{"formula": "Na5H4F", "sg": "R-3m, No. 166", "case": "V_{H}^0 defect (site 2 of 2), pure-element reservoirs, 40-atom supercell", "xc": "r²SCAN+rVV10", "formation enthalpy [eV]": 1.3}
{"formula": "Ni3CuAl2", "sg": "P4/mmm, No. 123", "case": "V_{Ni}^0 defect (next to 8 Al and 6 Ni), pure-element reservoirs, 24-atom supercell", "xc": "HSE", "remark": "doubtful: it includes the strain energy of another functional's geometry", "formation enthalpy [eV]": 1.4}
{"formula": "Sr2YS3", "sg": "P-3m1", "case": "neutral Y vacancy, 24-atom cell, from the pure elements", "xc": "HSE", "remark": "doubtful: it includes the strain energy of another functional's geometry", "formation enthalpy [eV]": 1.6}
{"formula": "PdNi4", "case": "(110)-oriented film, slab thickness ca. 8 Å, Miller indices {210} referred to the underlying cubic lattice", "xc": "GGA-PBEsol", "cell length a [Å]": 3.560, "b [Å]": 7.969, "mean nearest-neighbour distance [Å]": 2.417, "thickness between the outermost atoms [Å]": 6.899}
{"formula": "IrCo2Al4", "sg": "R-3m, No. 166", "case": "(0001) surface plane, thickness t = 19.4 Å", "xc": "rev-vdW-DF2", "density of states within about 0.2 eV of the Fermi energy [states/eV per atom]": 0.589}
{"formula": "ZrAg2In", "sg": "P4mm, No. 99", "case": "Zr_{Ag}^0 defect (12-fold site), 32-atom supercell", "xc": "HSE", "density of states within about 0.4 eV of the Fermi energy [states/eV per atom]": 0.502}
{"formula": "TiVN", "sg": "P2_1/c, No. 14", "xc": "r²SCAN", "heat of formation [eV per atom]": -1.3}
{"formula": "RbBrF6", "sg": "R-3m", "case": "(11-20) surface, 11.7 Å film", "xc": "r²SCAN", "computed electronic band gap [eV]": 4.1}
{"formula": "WTi2SiC4", "sg": "Pm, No. 6", "case": "V_{W}^0 defect (site 2 of 2), pure-element reservoirs, 32-atom supercell", "xc": "AM05", "remark": "doubtful: it includes the strain energy of another functional's geometry", "formation enthalpy [eV]": 3.7}
{"formula": "In6Se3S2", "sg": "C2/m, No. 12", "case": "S_{i}^0 defect, 33-atom supercell", "xc": "HSE", "density of states within about 0.4 eV of the Fermi energy [states/eV per atom]": 0.216}
{"formula": "ZrHgS2", "sg": "R-3m", "xc": "PET-MAD-S 1.6 (machine-learned potential)", "remark": "without LO-TO splitting", "top zone-centre optical mode [1/cm]": 343}
{"formula": "Zr3Si3N8", "sg": "R3", "case": "C substituting for N (next to 3 Zr), 1 in 16", "xc": "MACE-MPA-0 (machine-learned potential)", "energy of substitution [eV]": 3.3}
{"formula": "TaRh2", "sg": "Pnma, No. 62", "case": "(001) surface plane, thickness t = 4.1 Å", "xc": "r²SCAN+SOC", "remark": "doubtful: it includes the strain energy of another functional's geometry", "surface energy per unit area [J m⁻²]": 2.4}
{"formula": "HfZr2SnO8", "sg": "P-42m, No. 111", "xc": "AM05", "conduction-band effective mass [mₑ]": 0.96}
{"formula": "Mg2Cd3S5", "sg": "R-3m, No. 166", "case": "Al_{Cd} defect (site 2 of 2), on 1 of 9 sublattice sites", "xc": "AM05", "remark": "doubtful: it includes the strain energy of another functional's geometry", "energy of substitution [eV]": -0.4}
{"formula": "RbLiPbCl6", "sg": "P312, No. 149", "case": "Cl_{i}^0 defect, 27-atom supercell", "xc": "GGA-PBEsol", "computed max. energy gap near EF [eV]": 2.994, "computed HOMO-LUMO gap [eV]": 0.099}
{"formula": "Mg2CdZnSe4", "sg": "I-42m, No. 121", "case": "As_{Se} defect, on 1 of 16 sublattice sites", "xc": "HSE", "computed HOMO-LUMO gap [eV]": 0.000}
{"formula": "Ni3Sn-type UPt3", "case": "(10-10) surface plane, thickness t = 9.8 Å", "xc": "LDA", "surface energy per unit area [J m⁻²]": 2.0}
{"formula": "Ba2IrNiZn6", "sg": "R-3m, No. 166", "case": "(11-20) surface plane, thickness t = 13.2 Å", "xc": "GGA-PBEsol", "WF [eV]": 3.4}
{"formula": "Ni3InAl2", "sg": "P4/mmm, No. 123", "case": "(101) surface plane, thickness t = 11.1 Å", "xc": "GAM", "remark": "doubtful: it includes the strain energy of another functional's geometry", "surface energy per unit area [J m⁻²]": 2.3}
{"formula": "RbCo2Se2", "sg": "I4/mmm, No. 139", "xc": "HSE12s", "density of states within about 0.4 eV of the Fermi energy [states/eV per atom]": 0.159, "spin polarization P close to the Fermi level [%]": -100, "maximum local spin moment [μB]": 2.443, "experimental value": "ordered moment 0.59 μB (single crystal, for Co, SQUID-VSM magnetisation)"}
{"formula": "La3Y2ScTe6", "sg": "P-1, No. 2", "case": "I_{Te} defect (next to 3 La, 1 Sc and 2 Y), on 1 of 18 sublattice sites", "xc": "LDA", "remark": "doubtful: it includes the strain energy of another functional's geometry", "energy of substitution [eV]": 0.7}
{"formula": "Cu2ZnSnS4", "sg": "I-4", "case": "Se substituting for Cu (site 1 of 2), 1 in 8", "xc": "GGA-PBEsol", "remark": "doubtful", "net magnetic moment of the simulation cell (spin only) [μB]": 0.434, "maximum local spin moment [μB]": 0.116}
{"formula": "AlBP2", "sg": "Pmn21", "case": "neutral Al vacancy, 32-atom cell", "xc": "r²SCAN", "net magnetic moment of the simulation cell (spin only) [μB]": 1, "maximum local spin moment [μB]": 0.280}
{"formula": "Zr3MoC2N2", "sg": "P1, No. 1", "case": "V_{N}^0 defect (next to 2 Mo and 4 Zr), pure-element reservoirs, 32-atom supercell", "xc": "GGA-PBEsol", "formation enthalpy [eV]": 1.8}
{"formula": "Ta8Ga2AlGeC4", "sg": "Imm2", "xc": "PET-OMAD-S (machine-learned potential)", "bulk modulus B [GPa]": 187}
{"formula": "δ-molybdenum mononitride", "sg": "P6_3mc, No. 186", "case": "Li_{Mo} defect (site 1 of 2), on 1 of 16 sublattice sites", "xc": "r²SCAN+SOC", "density of states within about 0.4 eV of the Fermi energy [states/eV per atom]": 0.398}
{"formula": "Ru2B3", "sg": "P63/mmc", "case": "Na substituting for Ru, 1 in 16", "xc": "r²SCAN", "density of states within about 0.4 eV of the Fermi energy [states/eV per atom]": 0.196}
{"formula": "AcLaTl2TeSe3", "sg": "Pm, No. 6", "xc": "r²SCAN", "atomic volume [Å³/atom]": 35}
{"formula": "MgPt2Ga", "sg": "P4/mmm, No. 123", "case": "Mg_{Pt}^0 defect, 32-atom supercell", "xc": "GGA-PBEsol", "density of states within about 0.4 eV of the Fermi energy [states/eV per atom]": 0.291}
{"formula": "Sc3Cu2Al", "sg": "P4/mmm, No. 123", "case": "Al_{Sc}^0 defect (8-fold site), pure-element reservoirs, 24-atom supercell", "xc": "r²SCAN-L", "remark": "doubtful: it includes the strain energy of another functional's geometry", "formation enthalpy [eV]": 0.2}
{"formula": "Sc4RuPd3", "sg": "P4/mmm, No. 123", "xc": "SevenNet-0 (machine-learned potential)", "atomic volume [Å³/atom]": 18}